Simulation summary

| crystal | symmetry | case | functional | remark | ω_max(Γ) [cm-1] | observed |
|---|---|---|---|---|---|---|
| NbWSiC3 | P3m1 | - | HSE06 | without LO-TO splitting | 764 | - |
| La4Rh4PbSi3 | I4mm | in the unit cell of Y4Rh4PbSi3 | r²SCAN | without LO-TO splitting | 358 | - |
| MgPt3O8 | R-3m | - | HSE06+D3(BJ) | without LO-TO splitting | 651 | - |
| HfS2 (hafnium disulfide) | R-3m | - | r²SCAN+rVV10 | without LO-TO splitting | 334 | HfS2 (1T, P-3m1): highest zone-centre phonon = 340.2 cm⁻¹ (300 K, Raman scattering) |
| Cu2GeTe3 (copper germanium telluride) | Imm2 | -2.25% [001] uniaxial strain | PBEsol | without LO-TO splitting | 218 | - |
| LiIrTe2 | P-3m1 | [11-20]–[1-100] shear strain: +6.75% | PBEsol | without LO-TO splitting | 311 | - |
| As2S2Se | R-3m | - | LDA | without LO-TO splitting | 321 | - |
| HgGa2Se2 | R-3m | - | PBEsol | without LO-TO splitting | 305 | - |
| Pb2CdSe2Te | P3m1 | - | LDA | without LO-TO splitting | 150 | - |
| AgIn3P2Se2 | P-4m2 | - | PBEsol | without LO-TO splitting | 317 | - |
| ZrAgZn | P-6m2 | - | r²SCAN | without LO-TO splitting | 189 | - |
| SrMg5As4 | P-3m1 | - | PBEsol | without LO-TO splitting | 281 | - |